| Compound | Symmetry | System | Theory | Remark | Result | experiment |
|---|---|---|---|---|---|---|
| AsF₆K | C2/m | - | PBEsol | - | volume 15.7 Å³/atom | AsF6K (R-3): volume = 14.17 Å³/atom (291 K, diffraction) |
| Hf2PbC | P63/mmc | - | TM | - | density of states within about 0.4 eV of the Fermi level 0.376 states/eV per atom | - |
| Au₃InMg₂Y₃(010) surface | Amm2 | 6.5 Å thick layer | PBEsol | - | surface energy 1.42 J/m2 | - |
| Au₂BaGaGe | I-4m2 | - | PBEsol+D3 | doubtful: it includes the strain energy of another functional's geometry | formation energy -0.55 eV/atom | - |
| PbS₅Sn₄(100) surface | I4 | 13.7 Å thick layer | LDA | - | ionization potential 4.56 eV | - |
| Ge₆HfV₆ | P6/mmm | tungsten-on-vanadium substitution (W_V), on 1 of 18 sublattice sites | rMS-RPBEl | doubtful: it includes the strain energy of another functional's geometry | substitution energy 0.95 eV | - |
| dugganite-type Mn₃O₁₄P₂Pb₃Te | - | neutral oxygen monovacancy (VO) (site 1 of 3), supercell size: 46 atoms | PBEsol+DMFT | not the ground state | largest lasting moment of a d shell in the paramagnet 4.839 μB; largest instantaneous moment of a d shell 4.856 μB | - |
| Zr3TaSi2 | Fmm2 | (110) surface, 4.5 Å film | PET-MAD-S 1.6 (machine-learned potential) | - | surface energy 2.14 J/m2 | - |
| Hf₂Si₂TaW | Pmn2₁ | - | BLYP | - | density of states within about 0.4 eV of the Fermi level 0.281 states/eV per atom | - |
| VCrRuGa | F-43m | (110) surface, 4.2 Å film | SCAN+rVV10 | doubtful | magnetic moment 0.54 μB/atom | - |
| TiW₃ | Fm-3m | neutral titanium antisite on the tungsten site (TiW) (next to 8 W), 32-atom supercell, W-rich conditions | r2SCAN+SOC | - | formation energy 0.83 eV | - |
| O₂Se₃TeZr₃ | Cm | - | MS-B86bl | - | computed band gap 0.00 eV | - |
| C₃Hf₂NTa₂ | Pmmm | neutral nitrogen antisite on the carbon site (NC) (next to 2 Hf and 4 Ta), supercell size: 32 atoms | HSE06 | - | density of states within about 0.4 eV of the Fermi level 0.208 states/eV per atom | - |
| ordered MgSe₀.₂₅Te₀.₇₅(11-20) surface | R3m | 6.7 Å thick layer | PET-MAD-S 1.6 (machine-learned potential) | - | surface energy 0.42 J/m2 | - |
| Hg₂O₄W | C2/c | - | PBEsol | - | lattice constant a 8.732 Å; lattice constant b 11.53 Å; lattice constant c 4.929 Å | a = 8.73, b = 11.476, c = 4.932 Å (diffraction cell quoted from ICSD 90085, on the paper's own axes) |
| Hf2WIrO8 | Cmmm | neutral B interstitial, 24-atom cell | r2SCANh | doubtful | net spin moment of the cell 1 μB; largest spin moment on one atom 0.233 μB | - |
| Li3ZnSc8Ni4 | I4/mmm | - | r²SCAN | - | formation energy -0.25 eV/atom | - |
| Ni₄O₈Sr | R-3m | - | HISS | - | density of states within about 0.4 eV of the Fermi level 0.000 states/eV per atom; largest spin moment on one atom 1.745 μB | - |
| Be₂HgTe₆Zn₃ | Cm | sulfur-on-tellurium substitution (STe) (site 6 of 6), on 1 of 18 sublattice sites | HSE06 | - | substitution energy -0.38 eV | - |
| Fe₂HfSi₂(010) surface | Pbcm | 3.5 Å thick layer | TM | doubtful | density of states within about 0.2 eV of the Fermi level 0.713 states/eV per atom; spin polarisation near the Fermi level -7.58 %; largest spin moment on one atom 1.762 μB | - |
| Co₇Ga | Fm-3m | neutral cobalt monovacancy (VCo) (next to 12 Co), 32-atom supercell, Ga-rich conditions | r²SCAN | - | formation energy 1.96 eV | - |
| NbO₄Sc | Cmcm | - | PBEsol | - | electron effective mass 0.84 m_e | - |
| LiNaTe₂Zn(11-20) surface | P3m1 | 11.0 Å thick layer | MS-B86bl | - | electron affinity 2.94 eV | - |
| Ca₂NNiPt | P4/mmm | tin-on-platinum substitution (SnPt), on 1 of 6 sublattice sites | rev-vdW-DF2 | doubtful: it includes the strain energy of another functional's geometry | substitution energy 0.96 eV | - |